Simulation summary

rock-salt InN in Fm-3m, on the lattice of ZrN by r²SCAN -> B0 231 GPa; vs experiment: unstrained InN (Fm-3m): bulk modulus = 170 GPa